When the (001) facet of BaAgSi in P213 (slab thickness = 13.6 Å) is calculated with DFT-PBEsol, the work function φ is 3.42 eV.

We ran PET-OMAD-S (machine-learned potential) on a neutral nitrogen vacancy defect (next to 3 Ge and 1 In) in Zn3In2Ge3N8 in Cmm2 (32-atom supercell, elemental reference states) and found that its formation enthalpy is 2.00 eV.

When a neutral boron self-interstitial in GaAlBN3 in Cmc21 (periodic cell with 24 atoms) is calculated with DFT-PBEsol, the net magnetic moment of the simulation cell (spin only) is 1 μB and the maximum site-projected spin moment is 0.113 μB.

We ran r2SCAN+SOC on SrPd2Sb in Pmmn and found that its theoretical energy band gap is 0.00 eV.

When Cr2Rh5 in C2/c is calculated with MACE-MPA-0 (machine-learned potential) (remark: without LO-TO splitting), the top zone-centre optical mode is 241 1/cm.

When MnCo3Ni6 in P21/m is calculated with PET-OMat-S (machine-learned potential), the elastic Debye temperature θ_D is 470.1 K.

We ran GAM on a neutral hydrogen interstitial defect in Ca4Sb2S in I-42d (28-atom supercell, elemental reference states) and found that its formation enthalpy is 0.24 eV.

We ran HSEsol+SOC on Ru2Al11Pb in Imm2 (close pair) (remark: doubtful: it includes the strain energy of another functional's geometry) and found that its binding energy E_b of the defect pair (negative for attraction) is 0.310 eV.

We ran HISS on a (100)-oriented film of CaPd2Sn (~8 Å thick, indexed on the ordered crystal's axes) and found that its DOS within ~0.2 eV of E_F is 0.428 states/eV per atom.

When LiCaTlSn in F-43m is calculated with sX-LDA (remark: doubtful: the gap is so narrow that the bands may be crossed or inverted), the theoretical energy band gap is 0.09 eV.

We ran DFT-r2SCAN on substitutional molybdenum in body-centered cubic vanadium (substitution level 1/32) and found that its ΔE_sub is -0.35 eV.

We ran DD-r2SCANH on a neutral O interstitial in ScGa3Al2N6 in P-4m2 (48-atom cell) and found that its theoretical maximum gap around the Fermi energy is 4.327 eV and its theoretical E_gap (HOMO-LUMO) is 4.327 eV.

When a neutral C interstitial in ScPd2In7 in I4/mmm (30-atom cell) is calculated with DFT-r2SCAN, the maximum host-atom displacement Δr_max is 0.132 Å.

We ran DFT-HSE06 on a neutral sulfur vacancy defect (site 4 of 4) in Pb3SnS4 in Pm (32-atom supercell, elemental reference states) (remark: doubtful: it includes the strain energy of another functional's geometry) and found that its formation enthalpy is 1.88 eV.

We ran WC on the (100) facet of LaCo2AsN in Cmcm (slab thickness = 3.7 Å) and found that its theoretical energy band gap is 0.00 eV. Experiment gives bulk LaCo2AsN (Cmcm) a band gap of 0 eV (metallic, no gap).

We ran HISS on chlorine at the fluorine position in SrAuF4 in I4/mcm (substitution level 1/16) and found that its DOS within ~0.4 eV of E_F is 0.438 states/eV per atom.